Computed values

| Formula | Symmetry | System | Method | Work function [eV] | expt. |
|---|---|---|---|---|---|
| Ni3Sn4 | C2/m, No. 12 | (510)-oriented surface, nonmagnetic calculation | DFT (r2SCAN) | 4.5 | - |
| BaFeCoAs2 | I-4m2, No. 119 | (001)-oriented surface | DFT (r2SCAN) | 1.7 | - |
| HfTi2O | Cmmm, No. 65 | (021)-oriented surface | DFT (r2SCAN) | 3.8 | - |
| MgNiAs | Pnma, No. 62 | (112)-oriented surface, nonmagnetic calculation | DFT (r2SCAN) | 4.2 | - |
| NiPd2Ag | P4/mmm, No. 123 | (102)-oriented surface | DFT (r2SCAN) | 4.7 | - |
| V2MoIn | Fm-3m, No. 225 | (110)-oriented surface | DFT (r2SCAN) | 4.4 | - |
| YMn2B2 | I4/mmm, No. 139 | (001)-oriented surface | DFT (r2SCAN) | 2.9 | - |
| β-MnO2 | - | (110)-oriented surface | r2SCAN+U | 7.6 | MnO2 (β, P42/mnm): work function = 5.38 eV (pyrolytic, n-type, high vacuum after heat treatment) |
| MnCu2 | I4/mmm | (116) surface | DFT (r2SCAN) | 4.3 | - |
| Fe2Pd3CuAl6 | Immm | (100) surface | DFT (r2SCAN) | 4.8 | - |
| Sc2Zr2Ta7C9 | P-1, No. 2 | (113)-oriented surface | DFT (r2SCAN) | 3.6 | - |
| Zr3Ta2Ga2Si | Cmcm, No. 63 | (011)-oriented surface | DFT (r2SCAN) | 3.9 | - |
| Sc4MnCo6Si | P-3m1, No. 164 | (01-11)-oriented surface | r2SCAN+rVV10 | 3.2 | - |
| Ta2WC3 | P-3m1 | (01-13) surface | DFT (r2SCAN) | 3.8 | - |
| antifluorite Rh2P | - | (331)-oriented surface | DFT (PBEsol) | 4.8 | - |
| MoMn | Fd-3m, No. 227 | (111)-oriented surface | DFT (r2SCAN) | 3.7 | - |
| bcc Fe | Im-3m, No. 229 | (111)-oriented surface | DFT (r2SCAN) | 3.8 | work function = 4.81 eV ((111) face) |
| Pd8Sb | I4/mmm, No. 139 | (301)-oriented surface | DFT (r2SCAN) | 5.0 | - |
| Mn3B4 | Immm, No. 71 | (110)-oriented surface | DFT (r2SCAN) | 4.8 | - |
| Fe3Ge | Pm-3m | (221) surface | DFT (r2SCAN) | 4.3 | - |
| Mg2Ni2H | Cmce, No. 64 | (110)-oriented surface, nonmagnetic calculation | DFT (r2SCAN) | 3.6 | - |
| MnFe2Pd | Immm, No. 71 | (103)-oriented surface | DFT (r2SCAN) | 3.9 | - |
| CoRhO3 | R3c | (11-20) surface, no spin | DFT (r2SCAN) | 5.6 | - |
| Ba2SrTi2S6 | I4/mmm, No. 139 | (001)-oriented surface | DFT (r2SCAN) | 2.8 | - |
| Ti3N | P6322 | (20-21) surface | DFT (r2SCAN) | 3.1 | - |
| MnP-type NiGe | - | (101)-oriented surface, nonmagnetic calculation | DFT (r2SCAN) | 4.9 | - |
| Ti2Mn3Al | P6_3/mmc, No. 194 | (21-30)-oriented surface, nonmagnetic calculation | DFT (PBEsol) | 4.0 | - |
| FeTe2 | C2/m, No. 12 | (201)-oriented surface | r2SCAN+rVV10 | 5.0 | - |
| lautite (CuAsS) | - | (201)-oriented surface | DFT (r2SCAN) | 4.6 | - |
| Mn4Pd | I4/m | (101) surface | DFT (r2SCAN) | 3.8 | - |
| ScTi2N2 | Immm, No. 71 | (103)-oriented surface | DFT (r2SCAN) | 3.0 | - |
| Cr3Mn2 | I4/mmm | (103) surface | r2SCAN+rVV10 | 4.3 | - |